Simulation summary

We ran rVV10 on MgB2F8 (space group C2/m) and found that its lattice parameter a is 8.847 Å, its unit cell dimension b is 5.150 Å, its lattice parameter c is 5.596 Å, its mass per unit volume is 2.578 g cm⁻³, its average nearest-neighbor distance ⟨dNN⟩ is 1.460 Å and its conventional unit cell angle β is 90.11 degrees.

When ordered CuIn0.5Al0.5S2 (space group I-42m) (-1.5% uniaxial strain along [001]) is calculated with HSE06 hybrid DFT, the lattice parameter a is 5.455 Å, the lattice parameter c is 10.71 Å, the mass per unit volume is 4.141 g cm⁻³, the average nearest-neighbor distance ⟨dNN⟩ is 2.309 Å, the minimum first-shell distance around S is 2.267 Å and the maximum first-shell bond length around sulfur is 2.479 Å.

We ran r2SCAN+rVV10 on ordered W0.25Mo0.75Te2 (space group Imm2) (-1.5% biaxial strain in the (010) plane) and found that its lattice parameter a is 3.489 Å, its unit cell dimension b is 28.59 Å, its lattice parameter c is 6.043 Å, its mass per unit volume is 8.223 g cm⁻³, its average nearest-neighbor distance ⟨dNN⟩ is 2.711 Å and its minimum first-shell distance around Mo is 2.711 Å.

We ran r2SCAN meta-GGA on Ge3Si2C (space group P3m1) and found that its lattice parameter a is 3.718 Å, its lattice parameter c is 9.112 Å, its mass per unit volume is 4.355 g cm⁻³, its average nearest-neighbor distance ⟨dNN⟩ is 2.163 Å, its minimum first-shell distance around Si is 1.889 Å and its maximum first-shell bond length around silicon is 2.401 Å.

When MgRuGa (space group Pmmm) (+0.8% biaxial strain in the (100) plane) is calculated with r2SCAN meta-GGA, the lattice parameter a is 2.930 Å, the unit cell dimension b is 4.056 Å, the lattice parameter c is 4.599 Å, the mass per unit volume is 5.927 g cm⁻³, the average nearest-neighbor distance ⟨dNN⟩ is 2.577 Å and the minimum first-shell distance around Ru is 2.502 Å.

We ran r2SCAN meta-GGA on HfSnO4 (space group Cmmm) (at 2.5 GPa) and found that its lattice parameter a is 6.738 Å, its unit cell dimension b is 6.789 Å, its lattice parameter c is 3.190 Å, its mass per unit volume is 8.220 g cm⁻³, its average nearest-neighbor distance ⟨dNN⟩ is 2.063 Å and its minimum first-shell distance around O is 2.055 Å.

We ran r2SCAN meta-GGA on anhydrite II (calcium sulfate) and found that its lattice parameter a is 7.006 Å, its unit cell dimension b is 6.204 Å, its lattice parameter c is 7.011 Å, its mass per unit volume is 2.967 g cm⁻³ and its average nearest-neighbor distance ⟨dNN⟩ is 1.624 Å. Experimentally, CaSO4 (Cmcm) has a = 6.97, b = 6.23, c = 6.98 Å (diffraction, on the paper's own axes) and a density of 2.96 g/cm³ (orthorhombic, 298 K).

We ran r2SCAN meta-GGA on LaPtZn2 (space group R3m) and found that its lattice parameter a is 4.425 Å, its lattice parameter c is 15.01 Å, its mass per unit volume is 9.098 g cm⁻³ and its average nearest-neighbor distance ⟨dNN⟩ is 2.698 Å.

We ran r2SCAN meta-GGA on MgTlO6I (space group P312) and found that its lattice parameter a is 5.185 Å, its lattice parameter c is 4.689 Å, its mass per unit volume is 6.868 g cm⁻³ and its average nearest-neighbor distance ⟨dNN⟩ is 1.946 Å.

When Zr2AgZn6 (space group P6/mmm) is calculated with r2SCAN meta-GGA, the lattice parameter a is 7.555 Å, the lattice parameter c is 3.008 Å, the mass per unit volume is 7.622 g cm⁻³ and the average nearest-neighbor distance ⟨dNN⟩ is 2.638 Å.

When Pb5CdSe3Te3 (space group P3m1) is calculated with HSE06 hybrid DFT, the lattice parameter a is 4.428 Å, the lattice parameter c is 21.68 Å, the mass per unit volume is 7.976 g cm⁻³ and the average nearest-neighbor distance ⟨dNN⟩ is 3.098 Å.

When Ca3As2P (space group P-62m) (+0.75% uniaxial strain along [0001]) is calculated with r2SCAN meta-GGA, the lattice parameter a is 7.769 Å, the lattice parameter c is 5.892 Å, the mass per unit volume is 3.246 g cm⁻³, the average nearest-neighbor distance ⟨dNN⟩ is 2.708 Å, the minimum first-shell distance around As is 2.545 Å and the maximum first-shell bond length around arsenic is 2.545 Å.

When zircon-type lutetium orthovanadate (space group I41/amd) (+1.6% biaxial strain in the (001) plane) is calculated with HSE06 hybrid DFT, the lattice parameter a is 7.148 Å, the lattice parameter c is 6.158 Å, the mass per unit volume is 6.120 g cm⁻³, the average nearest-neighbor distance ⟨dNN⟩ is 1.800 Å, the minimum first-shell distance around Lu is 2.309 Å and the maximum first-shell bond length around lutetium is 2.393 Å. As measured, unstrained LuVO4 (zircon type, I41/amd) has a density of 6.23 g/cm³. As measured, unstrained LuVO4 (zircon, I41/amd) has a = 7.026, c = 6.231 Å.

When 4H-tin disulfide is calculated with r2SCAN+D3(BJ), the lattice parameter a is 3.658 Å, the lattice parameter c is 11.90 Å, the mass per unit volume is 4.402 g cm⁻³ and the average nearest-neighbor distance ⟨dNN⟩ is 2.569 Å. As measured, it has a = 3.645 Å (4H). As measured, SnS2 (hexagonal, P-3m1) has a density of 4.51 g/cm³.

When ordered Hf0.25Zr0.25Ti0.5S2 (space group P3m1) (-3% uniaxial strain along [11-20]) is calculated with r2SCAN+D3(BJ), the lattice parameter a is 3.527 Å, the lattice parameter c is 23.18 Å, the mass per unit volume is 4.214 g cm⁻³, the average nearest-neighbor distance ⟨dNN⟩ is 2.469 Å, the minimum first-shell distance around S is 2.426 Å and the maximum first-shell bond length around sulfur is 2.540 Å.

When AgCuIn2Se4 (space group I-4) (at 4 GPa) is calculated with r2SCAN meta-GGA, the lattice parameter a is 5.819 Å, the lattice parameter c is 11.67 Å, the mass per unit volume is 6.026 g cm⁻³ and the average nearest-neighbor distance ⟨dNN⟩ is 2.448 Å.

We ran DFT (PBEsol) on CsErS2 (space group R-3m) (-1.2% biaxial strain in the (0001) plane) and found that its lattice parameter a is 3.990 Å, its lattice parameter c is 23.70 Å, its mass per unit volume is 5.552 g cm⁻³, its average nearest-neighbor distance ⟨dNN⟩ is 2.888 Å, its minimum first-shell distance around Cs is 3.413 Å and its maximum first-shell bond length around cesium is 3.413 Å. Experiment gives unstrained CsErS2 (R-3m) a = 4.039, c = 24.017 Å.

We ran r2SCAN meta-GGA on Rb2Ca2SbBi (space group P4mm) and found that its lattice parameter a is 5.424 Å, its lattice parameter c is 8.577 Å, its mass per unit volume is 3.829 g cm⁻³, its average nearest-neighbor distance ⟨dNN⟩ is 3.377 Å, its minimum first-shell distance around Rb is 3.759 Å and its maximum first-shell bond length around rubidium is 4.819 Å.

We ran r2SCAN meta-GGA on ordered YSc0.5In0.5N2 (space group Cmmm) (at 4 GPa) and found that its lattice parameter a is 6.647 Å, its unit cell dimension b is 9.451 Å, its lattice parameter c is 3.347 Å, its mass per unit volume is 6.218 g cm⁻³, its average nearest-neighbor distance ⟨dNN⟩ is 2.317 Å and its minimum first-shell distance around Y is 2.361 Å.

We ran r2SCAN meta-GGA on CsCuS (space group Cmcm) (-1.2% uniaxial strain along [010]) and found that its lattice parameter a is 5.378 Å, its unit cell dimension b is 14.74 Å, its lattice parameter c is 5.096 Å, its mass per unit volume is 3.756 g cm⁻³, its average nearest-neighbor distance ⟨dNN⟩ is 2.593 Å and its minimum first-shell distance around S is 2.143 Å.

We ran DFT (PBEsol) on SnGe3S2Se2 (space group R3m) and found that its lattice parameter a is 3.904 Å, its lattice parameter c is 39.43 Å, its mass per unit volume is 5.347 g cm⁻³, its average nearest-neighbor distance ⟨dNN⟩ is 2.663 Å, its minimum first-shell distance around Sn is 2.724 Å and its maximum first-shell bond length around tin is 2.724 Å.

When InGaAlAs3 (space group P3m1) (+3% uniaxial strain along [0001]) is calculated with r2SCAN meta-GGA, the lattice parameter a is 4.086 Å, the lattice parameter c is 10.41 Å, the mass per unit volume is 4.813 g cm⁻³, the average nearest-neighbor distance ⟨dNN⟩ is 2.511 Å, the minimum first-shell distance around In is 2.592 Å and the maximum first-shell bond length around indium is 2.685 Å.

When AlSiCN (space group P3m1) (at 2 GPa) is calculated with r2SCAN meta-GGA, the lattice parameter a is 3.080 Å, the lattice parameter c is 5.003 Å, the mass per unit volume is 3.275 g cm⁻³, the average nearest-neighbor distance ⟨dNN⟩ is 1.841 Å, the minimum first-shell distance around Si is 1.804 Å and the maximum first-shell bond length around silicon is 1.864 Å.

We ran r2SCAN meta-GGA on BaAs3 (space group C2/m) (+0.8% biaxial strain in the (001) plane) and found that its lattice parameter a is 10.30 Å, its unit cell dimension b is 7.902 Å, its lattice parameter c is 6.072 Å, its mass per unit volume is 5.308 g cm⁻³, its average nearest-neighbor distance ⟨dNN⟩ is 2.665 Å and its minimum first-shell distance around Ba is 3.290 Å. Experimentally, BaAs3 (C2/m) has a = 10.162 Å (quoted crystal data, on the paper's own axes).

We ran r2SCAN meta-GGA on TaPd (space group P4/nmm) (-3% biaxial strain in the (001) plane) and found that its lattice parameter a is 3.189 Å, its lattice parameter c is 6.329 Å, its mass per unit volume is 14.83 g cm⁻³, its average nearest-neighbor distance ⟨dNN⟩ is 2.666 Å, its minimum first-shell distance around Pd is 2.666 Å and its maximum first-shell bond length around palladium is 3.236 Å.

When PtPd2 (space group Cmcm) (-1.5% uniaxial strain along [001]) is calculated with r2SCAN meta-GGA, the lattice parameter a is 3.968 Å, the unit cell dimension b is 11.83 Å, the lattice parameter c is 3.829 Å, the mass per unit volume is 15.07 g cm⁻³, the average nearest-neighbor distance ⟨dNN⟩ is 2.743 Å and the minimum first-shell distance around Pt is 2.730 Å.

We ran r2SCAN meta-GGA on Ta4Au (space group Fmmm) and found that its lattice parameter a is 3.432 Å, its unit cell dimension b is 4.557 Å, its lattice parameter c is 22.78 Å, its mass per unit volume is 17.17 g cm⁻³, its average nearest-neighbor distance ⟨dNN⟩ is 2.836 Å and its minimum first-shell distance around Ta is 2.832 Å.

We ran r2SCAN meta-GGA on LiNbO3-type MgTiO3 (space group R3c) (-1% uniaxial strain along [0001]) and found that its lattice parameter a is 5.078 Å, its lattice parameter c is 13.60 Å, its mass per unit volume is 3.943 g cm⁻³, its average nearest-neighbor distance ⟨dNN⟩ is 1.895 Å, its minimum first-shell distance around Ti is 1.859 Å and its maximum first-shell bond length around titanium is 1.859 Å. Measurements on MgTiO3 (LiNbO3-type, R3c) find a = 5.077, c = 13.716 Å (quenched from 21 GPa and 1600 °C, measured at ambient pressure, powder X-ray diffraction). Measurements on unstrained MgTiO3 (R-3) find a density of 3.91 g/cm³ (298 K).

We ran r2SCAN meta-GGA on AlGeP (space group P3m1) and found that its lattice parameter a is 3.920 Å, its lattice parameter c is 9.641 Å, its mass per unit volume is 3.380 g cm⁻³ and its average nearest-neighbor distance ⟨dNN⟩ is 2.379 Å.

When ordered CsCo2Se1.5S0.5 (space group Amm2) is calculated with DFT (PBEsol), the lattice parameter a is 5.382 Å, the unit cell dimension b is 5.381 Å, the lattice parameter c is 14.09 Å, the mass per unit volume is 6.271 g cm⁻³ and the average nearest-neighbor distance ⟨dNN⟩ is 2.468 Å.

When ordered In0.5Ga0.5S0.5Se0.5 (space group P3m1) (-0.75% biaxial strain in the (0001) plane) is calculated with r2SCAN+D3(BJ), the lattice parameter a is 3.771 Å, the lattice parameter c is 8.146 Å, the mass per unit volume is 4.893 g cm⁻³, the average nearest-neighbor distance ⟨dNN⟩ is 2.490 Å, the minimum first-shell distance around Se is 2.590 Å and the maximum first-shell bond length around selenium is 2.590 Å.

We ran r2SCAN meta-GGA on Mg2CdZnSe4 (space group P-4m2) (-1% biaxial strain in the (110) plane) and found that its lattice parameter a is 4.190 Å, its lattice parameter c is 11.76 Å, its mass per unit volume is 4.363 g cm⁻³, its average nearest-neighbor distance ⟨dNN⟩ is 2.540 Å, its minimum first-shell distance around Cd is 2.637 Å and its maximum first-shell bond length around cadmium is 2.637 Å.